{"formula": "Al2Mg2Te4Se", "sg": "P-3m1", "case": "+0.5% [1-100] uniaxial strain", "xc": "PET-OMAD-S+D3(BJ) (machine-learned potential)", "remark": "without LO-TO splitting", "highest phonon wavenumber at q = 0 (without LO–TO splitting) [cm⁻¹]": 416}
{"formula": "SnHfSe2Te2", "sg": "C2/m", "case": "(100) plane strained biaxially by +1%", "xc": "rVV10", "remark": "without LO-TO splitting", "highest phonon wavenumber at q = 0 (without LO–TO splitting) [cm⁻¹]": 177}
{"formula": "PbAl2Fe3", "sg": "P-6m2", "xc": "MACE-MPA-0 (machine-learned potential)", "remark": "without LO-TO splitting", "highest phonon wavenumber at q = 0 (without LO–TO splitting) [cm⁻¹]": 298}
{"formula": "Mn2ZrO6", "sg": "P-31m", "case": "at p = 7.5 GPa", "xc": "DFT-PBEsol", "remark": "not the ground state; without LO-TO splitting", "highest phonon wavenumber at q = 0 (without LO–TO splitting) [cm⁻¹]": 787}
{"formula": "Ga4InMgS8", "sg": "F-43m", "xc": "DFT-r2SCAN", "remark": "without LO-TO splitting", "highest phonon wavenumber at q = 0 (without LO–TO splitting) [cm⁻¹]": 380}
{"formula": "zircon-type HfSiO4", "case": "(001) plane strained biaxially by -3%", "xc": "DFT-r2SCAN", "remark": "without LO-TO splitting", "highest phonon wavenumber at q = 0 (without LO–TO splitting) [cm⁻¹]": 1073, "experimental value": "unstrained HfSiO4 (I41/amd): highest zone-centre phonon 1018 cm⁻¹ (Raman spectroscopy)"}
{"formula": "CdMg5O6", "sg": "P-3m1", "xc": "DFT-r2SCAN", "remark": "without LO-TO splitting", "highest phonon wavenumber at q = 0 (without LO–TO splitting) [cm⁻¹]": 676}
{"formula": "BaCa2Br6", "sg": "P-31m", "case": "+2.4% uniaxial strain along [0001]", "xc": "PET-OMat-S (machine-learned potential)", "remark": "without LO-TO splitting", "highest phonon wavenumber at q = 0 (without LO–TO splitting) [cm⁻¹]": 199}